Computed values

formula	symmetry	case	experiment	functional	remark	result
GeSi7	P-43m, No. 215	-2.25% (001) biaxial strain	-	GFN1-xTB (tight binding)	doubtful: the gap is so narrow that the bands may be crossed or inverted	calculated minimum direct band gap 0.130 eV
TiSiC2	P6_3mc, No. 186	-	-	DFT (PBE)	doubtful	hole effective mass (harmonic mean over directions) 1.618 m_0
ZrTa2NbN4	Cmmm	-	-	r2SCAN meta-GGA	doubtful: the cell may not be fully relaxed	unit-cell edge length a 6.264 Å; unit-cell parameter b 8.885 Å; c lattice constant 3.160 Å
ZnBeSeTe	P3m1, No. 156	+0.75% (0001) biaxial strain	-	PBE0@PBE	-	calculated minimum direct band gap 2.736 eV
ZrAl2MgO6	Imm2, No. 44	-	-	DFT (PBEsol)	-	mean atomic volume 10 Å3/atom
TaTiSiGe	Pmmm, No. 47	-3% (010) biaxial strain	-	WC	-	average DOS within approximately ±0.2 eV of the Fermi level 0.429 states/eV per atom; E_strain 38.36 meV per atom; mean in-plane stress σ_∥ (positive = tensile) -13.95 GPa
akimotoite (MgSiO3)	-	-3% (0001) biaxial strain	unstrained MgSiO3 (enstatite, Pbca): band gap 8.8 eV (300 K, normal-incidence specular reflectance)	GW (G0W0@PBEsol)	-	calculated minimum direct band gap 9.028 eV
In4Te2SeS	Fmm2	+1% biaxial strain in the (010) plane	-	DFT-LDA	-	mean atomic volume 28 Å3/atom
WSSe	-	sheet	-	DFT (PBE)	-	enthalpy of formation -0.7 eV/atom
AgCdC12	P6/mmm	-	-	GFN1-xTB (tight binding)	without LO-TO splitting	highest Γ-point phonon frequency 1480 1/cm
AgCo2	P-3m1, No. 164	-	-	EAM (force field)	-	G_VRH 51.58 GPa; E_Hill 139.2 GPa; elastic tensor component C11 238.4 GPa; elastic tensor component C12 117.9 GPa; elastic tensor component C13 103.9 GPa; elastic tensor component C33 255.2 GPa
B2Te5	I4/m, No. 87	-	-	PET-OMAD-S (machine-learned potential)	-	G_VRH 27.56 GPa; E_Hill 63.26 GPa; elastic tensor component C11 64.74 GPa; elastic tensor component C12 -7.08 GPa; elastic tensor component C13 15.54 GPa; elastic tensor component C33 115.4 GPa
PbCsI3	Amm2, No. 38	-	PbCsI3 (Pnma): volume 47.46 Å³/atom (295 K, diffraction)	DFT (PBEsol)	-	mean atomic volume 47 Å3/atom
CaMgNH	I-4m2	on the lattice of CaMgNF	-	WC	-	electron band mass 0.42 m_0
BaSi	Cmcm, No. 63	P = 1 GPa	-	DFT (PBEsol)	doubtful	average band velocity magnitude at E_F 2.981 10⁵ m/s
VTiBa2O6	P4/mmm, No. 123	[001] axis strained uniaxially by +1%	-	SevenNet-0 (machine-learned potential)	-	mean atomic volume 13 Å3/atom
Ge2SiC	P-4m2, No. 115	-	-	DFT (PBE)	-	mean atomic volume 17 Å3/atom
AlSc2YN4	I4/mmm, No. 139	+3% [100] uniaxial strain, lateral dimensions fixed	-	DFT (PBEsol)	doubtful: the gap is so narrow that the bands may be inverted	hole effective mass (harmonic mean over directions) 0.380 m_0
TiHfO4	P2_1, No. 4	[100] axis strained uniaxially by +1%	-	HSE06 hybrid DFT	-	calculated minimum direct band gap 4.060 eV
galena (PbS)	Fm-3m	-	formation enthalpy -100.4 kJ/mol (298 K)	DFT (PBE)	-	enthalpy of formation -0.5 eV/atom
Sb2SeTe2	-	2D form	-	DFT-LDA	without LO-TO splitting	highest Γ-point phonon frequency 189 1/cm
ZrS2	-	2D form, at the lattice parameters of TaS2	-	DFT (PBEsol)	-	average DOS within approximately ±0.2 eV of the Fermi level 0.202 states/eV per atom
Ag2S	Pn-3m, No. 224	-	-	PBE+D3	-	bulk modulus B 52 GPa
Sn2Ag3Pd3	Pmm2, No. 25	+2.25% shear deformation between [010] and [100]	-	DFT (PBE)	-	average nearest-neighbor distance ⟨d_NN⟩ 2.846 Å; shortest bond length from Ag to its first coordination sphere 2.836 Å; maximum first-shell bond length around silver 3.051 Å
CoFeLa2O6	C2/c, No. 15	-	-	PET-OMat-S (machine-learned potential)	-	v_t (polycrystal) 3.050 km s⁻¹; Debye temperature derived from elastic moduli 445.0 K
cubic SnBaO3	-	-	bulk modulus 178 GPa (cubic perovskite, powder, high-pressure x-ray diffraction)	DFT-LDA	-	bulk modulus B 164 GPa
MnP2FeO6	R3, No. 146	-	-	DFT (PBE)	-	density 2.872 g/cc; average nearest-neighbor distance ⟨d_NN⟩ 1.656 Å; unit-cell edge length a 5.621 Å; c lattice constant 17.04 Å; average of the 3 shortest interatomic distances from the P site 1.585 Å
Bi2S3	-	2D form	-	DFT (PBEsol)	-	calculated minimum direct band gap 1.411 eV
PtSi	Pm-3m	-	-	MACE-MPA-0 (machine-learned potential)	-	elastic tensor component C11 176.1 GPa; elastic tensor component C12 201.3 GPa; elastic tensor component C44 2.87 GPa
SnCu	P4/mmm	-	-	r2SCAN meta-GGA	doubtful: it relaxed to a cell whose proportions differ from the given one's by over 8%	average DOS within approximately ±0.2 eV of the Fermi level 0.362 states/eV per atom; average band velocity magnitude at E_F 12.89 10⁵ m/s
Pt7Sc2Eu2Si2	Pbam, No. 55	-	-	PBE+U	-	mean atomic volume 18 Å3/atom
Ca2BaPAs	P4mm, No. 99	-	-	r2SCAN meta-GGA	-	calculated minimum direct band gap 2.291 eV